Simulation summary

We ran PBE0@PBE on NaCl-type CaS and found that its calculated lowest direct band-gap energy E_dir is 5.117 eV. In experiments on it, the smallest direct gap is 5.3 eV. We ran SCAN on Pt₂Ti in Cmmm and found that its magnetic moment is 0.19 μ_B/atom. We ran PET-OMAD-S (machine-learned potential) on MgCuSn in F-43m and found that its B0 is 67 GPa. When rock salt MgSe in Fm3̄m (uniaxial strain ∥ [110]: -1.5%) is calculated with HSE06@PBE, the calculated bandgap energy is 2.65 eV. In experiments on unstrained MgSe (zinc blende, F-43m), the band gap is 4.05 eV (300 K). When rhombohedral Sb in R3̄m (under biaxial strain of -1% in the (0001) plane) is calculated with r2SCAN (remark: doubtful), the density of states N(E) averaged over approximately EF ± 0.2 eV is 0.101 states/eV per atom. We ran PBEsol on AlNbCO in P3m1 and found that its θD from the mean sound velocity is 508.9 K. We ran PET-OMAD-S (machine-learned potential) on ordered Sc₀.₇₅Ga₀.₂₅N in I4/mmm and found that its C44 is 159.6 GPa, its ν_VRH is 0.206, its vL (polycrystal) is 8.877 km/s, its vt (polycrystal) is 5.404 km/s and its θD from the mean sound velocity is 804.7 K. When SnSb in I4mm is calculated with PET-OMat-S (machine-learned potential), the cell volume per atom is 30.9 Å³ per atom. When SnSb (Fm-3m) is measured, the volume is 28.79 Å³/atom (diffraction). We ran GFN1-xTB (tight binding) on InGaAlP3 in P3m1 (+2.4% uniaxial strain along [0001], other dimensions held) and found that its strain energy is 5.447 meV per atom and its σ_uniaxial (tensile > 0) is 3.090 GPa. We ran PBEsol on CdCl₂ in Pnnm (in the unit cell of CaCl₂) (remark: doubtful: a control may not isolate what it is meant to, or may not be quite as described) and found that its B0 is 17 GPa. We ran PBEsol on PdTi in P4/mmm and found that its cell volume per atom is 14.9 Å³ per atom. As measured, PdTi (Pm-3m) has a volume of 16.08 Å³/atom (diffraction). When α-Ti in P6₃/mmc (external pressure of 5 GPa) is calculated with PBE, the cell volume per atom is 16.7 Å³ per atom. Experiment gives Ti (P63/mmc) at ambient pressure a volume of 17.66 Å³/atom (diffraction).